First-principles data

optB86b-vdW predicts that macedonite (PbTiO₃) has a volume of 12.8 Å³/atom. In the lab, it shows a volume of 12.62 Å³/atom (298 K, diffraction).
r²SCAN+D3 gives Zn2P2S6 in C2/m a volume of 19.6 Å³/atom.
PBE+D3 gives CsCl-type TmAu a volume of 21.6 Å³/atom. In the lab, TmAu (Pm-3m) shows a volume of 21.73 Å³/atom (diffraction).
revPBE gives cubic SrB₆ in Pm-3m a volume of 10.7 Å³/atom.